DFT results

## Y<sub>3</sub>AlS<sub>6</sub> (Cmc2<sub>1</sub>)
hybrid DFT (HSE06) results
optical permittivity ε<sub>opt</sub>: 5.45
RI: 2.33
double refraction: 0.037
optical reflectivity at photon energies below E<sub>g</sub>: 0.160
α<sub>el</sub>: 32.6 Å³ per formula unit

## Nb2Co2InSb (I-42d)
DFT (r2SCAN) results
optical permittivity ε<sub>opt</sub>: 22.7
ε<sub>ion</sub>: 12.5
RI: 4.77
double refraction: 0.011
optical reflectivity at photon energies below E<sub>g</sub>: 0.427
α<sub>el</sub>: 21.8 Å³ per formula unit

## tetragonal MgGaVO4 (magnesium gallium vanadium oxide) (P4_122)
r2SCAN+U and HSE06 results
optical permittivity ε<sub>opt</sub>: 3.83
ε<sub>ion</sub>: 5.86
RI: 1.96
double refraction: 0.044
optical reflectivity at photon energies below E<sub>g</sub>: 0.105
α<sub>el</sub>: 8.35 Å³ per formula unit

## Cs<sub>4</sub>SrSn<sub>3</sub>Se<sub>9</sub> (R3)
r2SCAN and r2SCAN+rVV10 results
optical permittivity ε<sub>opt</sub>: 4.91
ε<sub>ion</sub>: 4.04
RI: 2.22
double refraction: 0.000
optical reflectivity at photon energies below E<sub>g</sub>: 0.143
α<sub>el</sub>: 80.2 Å³ per formula unit

## Eu2Si5N8 (Pmn21)
r2SCAN and HSE06 results
remark: has imaginary modes
optical permittivity ε<sub>opt</sub>: 4.58
ε<sub>ion</sub>: 10.5
RI: 2.14
double refraction: 0.027
optical reflectivity at photon energies below E<sub>g</sub>: 0.132
α<sub>el</sub>: 23.5 Å³ per formula unit

## Sc<sub>2</sub>TiVO<sub>6</sub> (R3)
r2SCAN+U and HSE06 results
optical permittivity ε<sub>opt</sub>: 5.57
ε<sub>ion</sub>: 13.9
RI: 2.36
double refraction: 0.027
optical reflectivity at photon energies below E<sub>g</sub>: 0.164
α<sub>el</sub>: 15.9 Å³ per formula unit

## Sr<sub>3</sub>Al<sub>2</sub>N<sub>4</sub> (C2/c)
DFT (r2SCAN) results
optical permittivity ε<sub>opt</sub>: 5.19
ε<sub>ion</sub>: 12.1
RI: 2.28
double refraction: 0.054
optical reflectivity at photon energies below E<sub>g</sub>: 0.152
α<sub>el</sub>: 19.1 Å³ per formula unit

## Li4Ga3Si3O12Cl (P-43n)
hybrid DFT (HSE06) results
optical permittivity ε<sub>opt</sub>: 2.45
RI: 1.57
double refraction: 0.000
optical reflectivity at photon energies below E<sub>g</sub>: 0.049
α<sub>el</sub>: 23.9 Å³ per formula unit

## BiInAl2S6 (C2/c)
hybrid DFT (HSE06) results
optical permittivity ε<sub>opt</sub>: 6.53
RI: 2.56
double refraction: 0.117
optical reflectivity at photon energies below E<sub>g</sub>: 0.191
α<sub>el</sub>: 35.7 Å³ per formula unit

## Na<sub>2</sub>UTeO<sub>7</sub> (Ama2)
DFT (r2SCAN) results
optical permittivity ε<sub>opt</sub>: 3.73
ε<sub>ion</sub>: 9.11
RI: 1.93
double refraction: 0.114
optical reflectivity at photon energies below E<sub>g</sub>: 0.101
α<sub>el</sub>: 16.8 Å³ per formula unit

## Sr<sub>3</sub>YCr<sub>2</sub>O<sub>8</sub> (P1)
hybrid DFT (HSE06) results
optical permittivity ε<sub>opt</sub>: 4.56
RI: 2.13
double refraction: 0.170
optical reflectivity at photon energies below E<sub>g</sub>: 0.131
α<sub>el</sub>: 23.3 Å³ per formula unit

## CsSbF6 (R-3)
DFT (r2SCAN) results
optical permittivity ε<sub>opt</sub>: 2.04
ε<sub>ion</sub>: 2.62
RI: 1.43
double refraction: 0.012
optical reflectivity at photon energies below E<sub>g</sub>: 0.031
α<sub>el</sub>: 8.85 Å³ per formula unit
observed: refractive index = 1.406 (powder, at 589 nm, along c, grain immersion in white light)

## La<sub>3</sub>As<sub>2</sub>O<sub>7</sub>Cl (P4<sub>2</sub>/mnm)
DFT (r2SCAN) results
remark: has imaginary modes
optical permittivity ε<sub>opt</sub>: 3.62
RI: 1.90
double refraction: 0.016
optical reflectivity at photon energies below E<sub>g</sub>: 0.097
α<sub>el</sub>: 26.5 Å³ per formula unit
wavenumber of the highest-lying longitudinal polar phonon: 779 cm⁻¹

## Sr2ZnP2 (Ibam)
hybrid DFT (HSE06) results
optical permittivity ε<sub>opt</sub>: 7.59
RI: 2.75
double refraction: 0.196
optical reflectivity at photon energies below E<sub>g</sub>: 0.218
α<sub>el</sub>: 20.3 Å³ per formula unit

## Ca<sub>4</sub>PNSe (Cmcm)
DFT (r2SCAN) results
remark: has imaginary modes
optical permittivity ε<sub>opt</sub>: 6.37
RI: 2.52
double refraction: 0.084
optical reflectivity at photon energies below E<sub>g</sub>: 0.187
α<sub>el</sub>: 24.4 Å³ per formula unit
wavenumber of the highest-lying longitudinal polar phonon: 526 cm⁻¹

## Mg<sub>2</sub>InTaN<sub>4</sub> (I-42m)
DFT (r2SCAN) results
optical permittivity ε<sub>opt</sub>: 5.28
ε<sub>ion</sub>: 4.57
RI: 2.30
double refraction: 0.184
optical reflectivity at photon energies below E<sub>g</sub>: 0.155
α<sub>el</sub>: 15.4 Å³ per formula unit

## ZrP<sub>2</sub>O<sub>7</sub> (Pnnm)
hybrid DFT (HSE06) results
optical permittivity ε<sub>opt</sub>: 2.56
RI: 1.60
double refraction: 0.024
optical reflectivity at photon energies below E<sub>g</sub>: 0.053
α<sub>el</sub>: 12.8 Å³ per formula unit

## La<sub>2</sub>Ag<sub>2</sub>O<sub>2</sub>TeSe (P4mm)
hybrid DFT (HSE06) results
optical permittivity ε<sub>opt</sub>: 6.67
RI: 2.58
double refraction: 0.073
optical reflectivity at photon energies below E<sub>g</sub>: 0.195
α<sub>el</sub>: 26.5 Å³ per formula unit

## MgNi2O3 (Immm)
r2SCAN+U and HSE06 results
optical permittivity ε<sub>opt</sub>: 4.29
ε<sub>ion</sub>: 6.45
RI: 2.07
double refraction: 0.058
optical reflectivity at photon energies below E<sub>g</sub>: 0.122
α<sub>el</sub>: 6.88 Å³ per formula unit

## Ge<sub>3</sub>Si<sub>13</sub> (P1)
DFT (r2SCAN) results
optical permittivity ε<sub>opt</sub>: 12.2
ε<sub>ion</sub>: 0.01
RI: 3.49
double refraction: 0.001
optical reflectivity at photon energies below E<sub>g</sub>: 0.308
α<sub>el</sub>: 62.0 Å³ per formula unit

## YVOSe<sub>2</sub> (C2/m)
hybrid DFT (HSE06) results
optical permittivity ε<sub>opt</sub>: 9.12
RI: 3.02
double refraction: 0.399
optical reflectivity at photon energies below E<sub>g</sub>: 0.253
α<sub>el</sub>: 15.7 Å³ per formula unit

## triclinic CaSi<sub>2</sub>O<sub>5</sub>
hybrid DFT (HSE06) results
optical permittivity ε<sub>opt</sub>: 2.97
RI: 1.72
double refraction: 0.041
optical reflectivity at photon energies below E<sub>g</sub>: 0.070
α<sub>el</sub>: 7.80 Å³ per formula unit

## Mg<sub>2</sub>FeTeO<sub>6</sub> (P1)
r2SCAN+U and HSE06 results
optical permittivity ε<sub>opt</sub>: 3.60
ε<sub>ion</sub>: 6.79
RI: 1.90
double refraction: 0.028
optical reflectivity at photon energies below E<sub>g</sub>: 0.096
α<sub>el</sub>: 12.0 Å³ per formula unit

## TlSmS<sub>2</sub> (R-3m)
hybrid DFT (HSE06) results
optical permittivity ε<sub>opt</sub>: 6.39
RI: 2.53
double refraction: 0.081
optical reflectivity at photon energies below E<sub>g</sub>: 0.187
α<sub>el</sub>: 16.5 Å³ per formula unit

## PbC<sub>2</sub>O<sub>4</sub> (P-1)
hybrid DFT (HSE06) results
optical permittivity ε<sub>opt</sub>: 3.39
RI: 1.84
double refraction: 0.204
optical reflectivity at photon energies below E<sub>g</sub>: 0.088
α<sub>el</sub>: 9.49 Å³ per formula unit

## C<sub>3</sub>H<sub>3</sub>KO<sub>3</sub> (P2<sub>1</sub>/c)
r2SCAN and r2SCAN+rVV10 results
optical permittivity ε<sub>opt</sub>: 2.21
ε<sub>ion</sub>: 1.52
RI: 1.49
double refraction: 0.121
optical reflectivity at photon energies below E<sub>g</sub>: 0.038
α<sub>el</sub>: 8.27 Å³ per formula unit

## glaserite-type K<sub>3</sub>HoV<sub>2</sub>O<sub>8</sub>
DFT (r2SCAN) results
optical permittivity ε<sub>opt</sub>: 3.17
RI: 1.78
double refraction: 0.010
optical reflectivity at photon energies below E<sub>g</sub>: 0.079
α<sub>el</sub>: 22.7 Å³ per formula unit
wavenumber of the highest-lying longitudinal polar phonon: 1011 cm⁻¹

## RbFe(SO4)2 (P-3)
hybrid DFT (HSE06) results
optical permittivity ε<sub>opt</sub>: 2.73
RI: 1.65
double refraction: 0.064
optical reflectivity at photon energies below E<sub>g</sub>: 0.060
α<sub>el</sub>: 14.9 Å³ per formula unit

## BaCo<sub>2</sub>Si<sub>2</sub>O<sub>7</sub> (C2/c)
r2SCAN+U and HSE06 results
optical permittivity ε<sub>opt</sub>: 3.03
ε<sub>ion</sub>: 6.24
RI: 1.74
double refraction: 0.027
optical reflectivity at photon energies below E<sub>g</sub>: 0.073
α<sub>el</sub>: 15.4 Å³ per formula unit

## Tb<sub>3</sub>GaO<sub>6</sub> (Cmc2<sub>1</sub>)
DFT (r2SCAN) results
optical permittivity ε<sub>opt</sub>: 3.90
ε<sub>ion</sub>: 9.53
RI: 1.98
double refraction: 0.037
optical reflectivity at photon energies below E<sub>g</sub>: 0.108
α<sub>el</sub>: 15.8 Å³ per formula unit

## CuGa2AsS2 (I-4m2)
DFT (r2SCAN) results
optical permittivity ε<sub>opt</sub>: 9.41
ε<sub>ion</sub>: 2.71
RI: 3.07
double refraction: 0.008
optical reflectivity at photon energies below E<sub>g</sub>: 0.258
α<sub>el</sub>: 21.1 Å³ per formula unit

## CaTi<sub>3</sub>O<sub>7</sub> (Pnma)
DFT (r2SCAN) results
optical permittivity ε<sub>opt</sub>: 3.73
ε<sub>ion</sub>: 6.23
RI: 1.93
double refraction: 0.042
optical reflectivity at photon energies below E<sub>g</sub>: 0.101
α<sub>el</sub>: 16.6 Å³ per formula unit